With DFT (r2SCAN), we obtain for Al₂LaNiPt [P4/nmm, #129] an average volume per atom of 18.6 A^3/atom.

With DFT (r2SCAN), we obtain for HgO₆PtSr₃ [R3̄c, #167] a calculated bandgap of 1.48 eV.

Calculations on C₂In₃Ti₉ [P3̄m1, #164] with DFT (r2SCAN) yield an average net Bader charge per Ti atom of 1.04 e, an average net Bader charge per In atom of -1.57 e and an average net Bader charge per C atom of -2.31 e.

With r²SCAN+rVV10 shifted to the HSE06 gap, we obtain for CsK2Au3Bi2 [R-3m] a n∞ of 3.34, a high-frequency dielectric constant of 11.2, an index of refraction n for 589 nm light of 4.33, a Δn (long-wavelength limit) of 0.200, an optical birefringence at 589 nm of 0.422 and a photon energy hν at the 1 per micron onset of direct absorption of 1.41 eV.

Calculations on Ag₂F₉FeK₃ [C2/m, #12] with r²SCAN+U yield a calculated bandgap of 0.00 eV.

With r²SCAN+U, we obtain for CeZr2F11 [Ibam] a formation enthalpy of -4.17 eV/atom.

Calculations on BaICl (barium chloroiodide) [Pnma, #62] with r²SCAN+rVV10 yield an average net Bader charge per Ba atom of 1.57 e, an average net Bader charge per I atom of -0.74 e and an average net Bader charge per Cl atom of -0.82 e.

Calculations on NaNiPu2S4 [Cmcm] with DFT (r2SCAN) yield an average volume per atom of 22.4 A^3/atom.

Calculations on Mn2PdPt [I4/mmm] with DFT (r2SCAN) yield a total DOS at the Fermi energy calculated with SOC of 0.11 per eV per atom.

With DFT (r2SCAN), we obtain for Ni₃Zn₄ [R3̄m, #166] a real part of the dielectric function at 633 nm of -7.0 and an imaginary dielectric function ε2(633 nm) of 12.

In experiments on NiWO4 (P2/c), the band gap is 3.0 eV (monoclinic wolframite, powder, 300 K, optical absorption). Calculations on wolframite nickel tungstate with hybrid DFT (HSE06) yield a calculated bandgap of 3.98 eV.

Calculations on CaGe₂Sr₂Zn₂ [R3̄m, #166] with r²SCAN+rVV10 yield a density of states at the Fermi level of 0.32 per eV per atom.

With DFT (r2SCAN), we obtain for IrAu5Zn6 [C2/m] a ρλ along the worst axis of 15.5 ×10⁻¹⁶ Ω m².

Calculations on HgGaSbTe [R3m] with r²SCAN+rVV10 yield a Pugh's ductility index (B/G) of 2.16, a longitudinal acoustic velocity of 3.38 km s⁻¹, a transverse speed of sound of 1.81 km s⁻¹, a mean acoustic wave velocity of 2.02 km s⁻¹, a θ_Debye of 190 K and a κ_min of 0.39 W/(m·K).

With hybrid DFT (HSE06), we obtain for Cs2NaMnO4 [P21/m] a maximum absolute site-projected moment within Mn spheres of 1.56 μB.

With r²SCAN+rVV10, we obtain for Nb₂PtS₄Se₂ [C2/m, #12] an electric field gradient (EFG) Vzz at niobium nuclei of 4.75 ×10²¹ V/m², an asymmetry parameter of the electric field gradient at Nb of 0.79, a modulus of the niobium nuclear quadrupole coupling e²Qq/h of 36.8 MHz, a highest pure quadrupole resonance frequency of niobium of 5.80 MHz, an electric field gradient (EFG) Vzz at selenium nuclei of -3.68 ×10²¹ V/m² and an asymmetry parameter of the electric field gradient at Se of 0.56.

Calculations on CeOs₂ [Fd3̄m, #227] with DFT (r2SCAN) (remark: metallic, and in good metals electrons carry most of the heat) yield a Pugh's ductility index (B/G) of 9.14, a longitudinal acoustic velocity of 4.00 km s⁻¹, a transverse speed of sound of 1.24 km s⁻¹, a mean acoustic wave velocity of 1.41 km s⁻¹, a θ_Debye of 159 K and a κ_min of 0.52 W/(m·K).

Calculations on BaGa₁₂Pt₆ [R3̄m, #166] with DFT (r2SCAN) yield a total DOS at the Fermi energy calculated with SOC of 0.22 per eV per atom.

With DFT (r2SCAN), we obtain for Al₆AuBa₂Si₄ [R3̄m, #166] a C_abs/V of a small sphere in water (400–700 nm) of 9.2 μm²/μm³ and a C_abs/V of a small sphere in water (700–1350 nm) of 5.1 μm²/μm³.

Calculations on Y4NSeS2 [P2/m] with DFT (r2SCAN) yield an average net Bader charge per Y atom of 1.74 e, an average net Bader charge per N atom of -2.10 e, an average net Bader charge per Se atom of -1.55 e and an average net Bader charge per S atom of -1.65 e.

Calculations on AgSSb [Pnma, #62] with r²SCAN+rVV10 yield a Pugh's ductility index (B/G) of 4.95, a longitudinal acoustic velocity of 3.40 km s⁻¹, a transverse speed of sound of 1.36 km s⁻¹, a mean acoustic wave velocity of 1.54 km s⁻¹, a θ_Debye of 153 K and a κ_min of 0.38 W/(m·K).

With DFT (r2SCAN), we obtain for Mn₂Se₄Tl₂Zr [C2/m, #12] a calculated band gap in the presence of spin-orbit coupling of 0.00 eV.

With r²SCAN+rVV10, we obtain for AsLa₅S₅ [C2/m, #12] a bare Drude plasma energy of 3.28 eV, a minimum Drude plasma frequency over polarization directions of 2.75 eV, a lowest plasmon excitation energy of 1.44 eV, an optical transparency window width ΔE above the plasmon of 0.76 eV, a fraction of incident sunlight absorbed by an opaque specimen of 68 % and a luminous transmittance T_lum for a 10 nm thin film of 81 %.

Calculations on AlLa₂Rh₃Si₄ [P4̄m2, #115] with DFT (r2SCAN) yield a reflectivity at 450 nm of 44 %, a reflectivity at 550 nm of 45 %, a reflectivity at 633 nm of 45 % and a reflectivity at 650 nm of 48 %.

With DFT (r2SCAN), we obtain for NNb₃Zn [Cmcm, #63] a shear modulus of 99.1 GPa, a Young's modulus of 257 GPa, a Poisson ratio (ν) of 0.30, a D_calc of 8.24 g/cm³, a bulk modulus of 212 GPa and a Ranganathan–Ostoja-Starzewski anisotropy index of 0.67.

With r²SCAN shifted to the HSE06 gap, we obtain for Ga₂S₃SeZn [P1, #1] a n∞ of 2.40, a high-frequency dielectric constant of 5.74, an index of refraction n for 589 nm light of 2.51, a Δn (long-wavelength limit) of 0.015, an optical birefringence at 589 nm of 0.019 and a reciprocal dispersive power of 15.

Calculations on Na₂O₄RhTl [P2/m, #10] with DFT (r2SCAN) yield a hole effective mass mh* at 3° from [001] of 0.72 mₑ, a hole effective mass along the b axis of 3.9 mₑ and a hole mass 3° off the bc-plane normal of 5.6 mₑ.

With DFT (r2SCAN), we obtain for barylite-1O (BaBe₂O₇Si₂) an electric field gradient (EFG) Vzz at barium nuclei of -3.94 ×10²¹ V/m², an asymmetry parameter of the electric field gradient at Ba of 0.46, a modulus of the barium nuclear quadrupole coupling e²Qq/h of 22.5 MHz, a highest pure quadrupole resonance frequency of barium of 11.6 MHz, an electric field gradient (EFG) Vzz at beryllium nuclei of -0.23 ×10²¹ V/m² and an asymmetry parameter of the electric field gradient at Be of 0.48.

Calculations on YThPd6 [P4/mmm] with DFT (r2SCAN) yield an interband part of Im ε(ω) at a photon energy of 0.5 eV of 7.7, an interband part of Im ε(ω) at a photon energy of 0.75 eV of 3.8, an interband part of Im ε(ω) at a photon energy of 1 eV of 1.7, an interband part of Im ε(ω) at a photon energy of 1.25 eV of 0.76, an interband part of Im ε(ω) at a photon energy of 1.5 eV of 1.8 and an interband part of Im ε(ω) at a photon energy of 2 eV of 24.

With DFT (r2SCAN), we obtain for AuGaNi [C2/m, #12] a width of the hyperbolic frequency range of 0.00 eV and an interband ε2 averaged over 800–2500 nm of 50.

With r²SCAN+rVV10, we obtain for ordered Hg₀.₅Cd₀.₅S [Pnma, #62] a me* along c of 0.091 mₑ, an effective mass of electrons along the crystallographic b axis of 0.10 mₑ and an electron effective mass me* along the a direction of 0.11 mₑ.

With DFT (r2SCAN), we obtain for AuCuO₄Y₂ [P6̄m2, #187] a K0 of 126 GPa.